DFT results

Crystal & Space group & System & experiment & Method & Remark & Result \\
\hline
ZrNb2MoN4 & P-3m1 & -1% biaxial strain in the (11-20) plane & - & DFT (PBEsol) & - & lattice constant a 2.912 Å; cell length c 11.48 Å; volumetric mass density 8.373 g/cc; average nearest-neighbour interatomic distance 2.189 Å; distance from zirconium to the closest atom in its first coordination shell 2.288 Å; longest center-to-vertex distance in the Zr coordination polyhedron 2.292 Å \\
HgZn3SeTe3 & #156 & at 3 gigapascals & - & DFT (PBEsol) & - & mean atomic volume 26.6 Å3/atom \\
ordered Mg0.5Zn0.5O & #166 & +1% [0001] uniaxial strain & - & rigid-ion Morse (force field) & - & energy relative to the unstrained structure 0.819 meV per atom; uniaxial stress (tension positive) 2.840 GPa \\
Mo4SSe7 & Pm & +1.5% biaxial strain in the (001) plane & - & r2SCAN+D3(BJ) & - & directional harmonic mean hole mass ⟨1/mh*⟩⁻¹ 0.808 m0; energy relative to the unstrained structure 5.993 meV per atom; mean in-plane stress σ∥ (positive = tensile) 3.293 GPa \\
SnPb3Se2Te2 & Pm & - & - & HSE06@PBE & doubtful: the step to a band edge, which was taken from another method's bands, may not hold here & theoretical lowest direct bandgap 0.578 eV \\
alpha-cristobalite SiO2 & P41212 & - & SiO2 (P42/mnm): optical gap = 8.75 eV (single crystal, 290 K, optical absorption threshold) & HSE06@PBE & - & theoretical lowest direct bandgap 7.569 eV \\
SiZrTa2O8 & P-4m2 & - & - & PET-OMat-S (machine-learned potential) & - & mean atomic volume 10.8 Å3/atom \\
RbAu3Se2 & #164 & +3.6% biaxial strain in (0001), no Poisson relaxation & - & DFT (PBEsol) & - & min. optical phonon freq. at Γ (imag. as negative) 26.29 cm^-1; mean clamped-ion dielectric constant 6.308; polarization-averaged long-wavelength refractive index 2.512 \\
KCaPbNbO6 & #216 & - & - & MACE-MPA-0 (machine-learned potential) & without LO-TO splitting & top zone-centre optical mode 788 cm^-1 \\
Ca3WO6 (tricalcium tungstate) & #14 & under biaxial strain of -0.8% in the (001) plane & - & SevenNet-l3i5 (machine-learned potential) & - & energy relative to the unstrained structure 1.272 meV per atom; mean in-plane stress σ∥ (positive = tensile) -1.920 GPa \\
La2TiMoN4 & P-6m2 & - & - & DFT (PBEsol) & - & lattice constant a 3.148 Å; cell length c 11.70 Å; volumetric mass density 7.897 g/cc; average nearest-neighbour interatomic distance 2.239 Å \\
Ba2HfZrO6 & #123 & - & - & HSE06@PBE & - & theoretical bandgap energy 5.11 eV \\
ordered InP0.5As0.5 & #115 & +1.5% [001] uniaxial strain & - & DFT (PBEsol) & - & mean transverse strain ε_trans -0.488 % \\
TaSTe & - & sheet, +2% biaxial strain in its plane & - & DFT (PBEsol) & - & electronic density of states near the Fermi level (within about 0.2 eV) 0.764 states/eV per atom; energy relative to the unstrained structure 8.585 meV per atom; mean in-plane 2D stress (positive = tensile) 1.902 N/m \\
Ru2Cu5Al5 & #146 & under biaxial strain of -2% in the (0001) plane & - & AM05 & - & electronic density of states near the Fermi level (within about 0.4 eV) 0.430 states/eV per atom \\
TaNb2P3 & #8 & - & - & DFT (PBEsol) & - & formation energy -1.08 eV per atom \\
Mn2AlSb & #4 & +1% [001] uniaxial strain & - & MACE-MPA-0 (machine-learned potential) & - & mean atomic volume 15.3 Å3/atom \\
La3Cr5PbO14 & #150 & - & - & PBE+U & - & highest spin moment of any atom 2.920 μ_B \\
Cu2ZnSnO4 & #164 & under biaxial strain of +0.75% in the (0001) plane & - & SevenNet-0 (machine-learned potential) & - & mean atomic volume 13.8 Å3/atom \\
MnBr2 & C2/m & -0.8% biaxial strain in the (001) plane & unstrained MnBr2 (trigonal, P-3m1): ordered moment = 5 μB (for Mn, 1.35 K) & HSEsol & - & highest spin moment of any atom 4.533 μ_B \\
Mg2Bi & #225 & - & - & MACE-MPA-0 (machine-learned potential) & - & mean atomic volume 30.4 Å3/atom \\
cubic boron arsenide & #216 & - & - & GLLB-SC & - & directional harmonic mean hole mass ⟨1/mh*⟩⁻¹ 0.229 m0 \\
Sn2V2Te5 & #164 & - & - & DFT (LDA) & - & theoretical bandgap energy 0.00 eV \\
SrAg4PBi & R3m & - & - & DFT (PBE) & - & electronic density of states near the Fermi level (within about 0.2 eV) 0.194 states/eV per atom \\
CaIn & Pm-3m & +1% uniaxial strain along [111] & - & PW91 & - & electronic density of states near the Fermi level (within about 0.2 eV) 0.493 states/eV per atom; avg. Fermi velocity vF 8.900 10⁵ m/s; energy relative to the unstrained structure 0.658 meV per atom; uniaxial stress (tension positive) 0.702 GPa \\
ordered WSe0.5Te1.5 & #12 & - & - & r2SCAN+rVV10 & doubtful: it includes the strain energy of another functional's geometry & formation energy -0.19 eV per atom \\
MgZnAl4O8 & #216 & - & - & MACE-MPA-0 (machine-learned potential) & - & mean atomic volume 9.7 Å3/atom \\
MnSe & F-43m & spins alternating (001) planes & - & DFT (LDA) & - & magnetic moment per atom 0.00 μB/atom \\
SrPbHf2O6 & P4/mmm & - & - & DFT (PBEsol) & - & lattice constant a 4.100 Å; cell length c 8.205 Å; volumetric mass density 9.002 g/cc; average nearest-neighbour interatomic distance 2.216 Å \\
RbAgO & #139 & - & - & PBE0@PBE & - & theoretical lowest direct bandgap 3.717 eV \\
Au3In & #221 & - & Au3In (Pmmn): volume = 17.98 Å³/atom (diffraction) & SevenNet-0 (machine-learned potential) & - & mean atomic volume 19.1 Å3/atom \\
Ca2CrV2O9 & #4 & - & - & DFT (r2SCAN) & - & highest spin moment of any atom 1.030 μ_B \\